Crystal & Symmetry & System & Functional & Remark & Highest zone-center phonon [cm⁻¹] & experiment \\
\hline
AgKTe & P6$_{3}$/mmc & - & DFT-PBEsol & without LO-TO splitting & 150 & - \\
GaSCl & P2$_{1}$/m & with the lattice vectors of AlSCl & DFT (LDA) & without LO-TO splitting & 434 & - \\
Ni$_{2}$LaPO & Cmcm & - & DFT-PBEsol & without LO-TO splitting & 387 & - \\
ZnCaGe & F$\bar{4}$3m & - & DFT-PBEsol & without LO-TO splitting & 227 & - \\
Ca$_{4}$SeTe$_{3}$ & Cmmm & - & CAM-B3LYP & without LO-TO splitting & 242 & - \\
Ga$_{2}$Zn$_{3}$Se$_{6}$ & R3 & +1% strain applied along the [0001] axis & DFT-PBEsol & without LO-TO splitting & 248 & - \\
Ga$_{4}$SrO$_{7}$ & C2/c & +1.5% strain applied along the [010] axis & DFT-r2SCAN & without LO-TO splitting & 820 & - \\
Ge$_{3}$Si$_{7}$ & Imm2 & +1% strain applied along the [010] axis & Tersoff (force field) & without LO-TO splitting & 521 & Ge3Si7 (alloy, Fd-3m): highest zone-centre phonon = 499 cm⁻¹ (film, Raman) \\
Zr$_{2}$Cu & C2/m & P = 2.5 GPa & DFT-PBEsol & without LO-TO splitting & 250 & - \\
Zn$_{3}$Hg$_{4}$Se$_{2}$Te$_{5}$ & R3m & - & Stillinger-Weber (force field) & without LO-TO splitting & 291 & - \\
Zn$_{2}$MgO$_{3}$ & P31m & - & DFT-PBEsol & without LO-TO splitting & 550 & - \\
MoZn2Al & P4/mmm & +3% shear strain between [100] and [001] & DFT (LDA) & without LO-TO splitting & 347 & - \\